VMnFeAl (F4̄3m)
functional: r2SCAN meta-GGA
remark: doubtful
net magnetic moment μ: 1.0 μ_B/atom
measured: saturation moment per atom = 0.21 μB (quaternary Heusler with Fe/Mn disorder, 3 K, isothermal magnetization)

SbGaO₃ (Cm)
functional: MACE-MPA-0 (machine-learned potential)
remark: without LO-TO splitting
highest optical phonon frequency at Γ: 614 cm-1

VPO5 (P4/nmm)
functional: r2SCAN+D3(BJ)
m_e*: 2.12 m0

AgCdAlTe3 (Cm), +0.8% biaxial strain in the (001) plane
functional: HSE06 hybrid DFT
calculated E_g (direct): 1.276 eV
energy difference ΔE with respect to the unstrained lattice: 0.736 meV per atom
direction-averaged in-plane stress σ_ip (positive for tension): 0.458 GPa

CoNiAgCu (Pmm2), [001] axis strained uniaxially by -0.5%
functional: GGA-PBEsol
density of electronic states g(E) within roughly 0.2 eV on either side of the Fermi level: 1.141 states/eV per atom
average v_F: 2.415 10⁵ m/s
spin polarization ratio near the Fermi energy: -65.00 %
highest spin magnetic moment among all atomic sites: 1.663 Bohr magnetons
magnetocrystalline anisotropy energy (MAE, easy axis positive): 0.065 meV per atom
K_MCA (> 0 for an easy axis): 0.853 MJ/m³

ZnSnCl₆ (P312)
functional: MACE-MPA-0 (machine-learned potential)
single-crystal elastic constant C44: 9.46 GPa
ν (Hill average): 0.327
speed of sound (longitudinal, polycrystalline): 3.663 km/s
transverse wave speed c_T in a polycrystalline solid: 1.859 km/s
θ_D from elastic constants: 215.3 K

Ti2FeCu (P4/mmm)
functional: r2SCAN meta-GGA
density of electronic states g(E) within roughly 0.2 eV on either side of the Fermi level: 0.876 states/eV per atom
average v_F: 2.670 10⁵ m/s
polycrystalline shear modulus in the Voigt-Reuss-Hill approximation: 60.60 GPa
Young's modulus E in the Hill approximation: 162.6 GPa
single-crystal elastic constant C11: 269.2 GPa
single-crystal elastic constant C12: 117.9 GPa

MnGeO₂ (Cmc2₁)
functional: rev-vdW-DF2
m_e*: 0.42 m0

Ta₃W₃Ti₂ (Immm)
functional: r2SCAN+D3(BJ)-ATM
calculated band gap: 0.0 eV

In₂GaSe₂S (P3m1), pressurized to 1.5 GPa
functional: HSE06+D3
dilatation ΔV/V: -5.587 %

Cd2BeS2Se (Imm2)
functional: r2SCAN meta-GGA
E_f: -0.9 eV/atom

Co₅Al₄Ge (P4/mmm)
functional: LDA+SOC
net magnetic moment μ: 0.1 μ_B/atom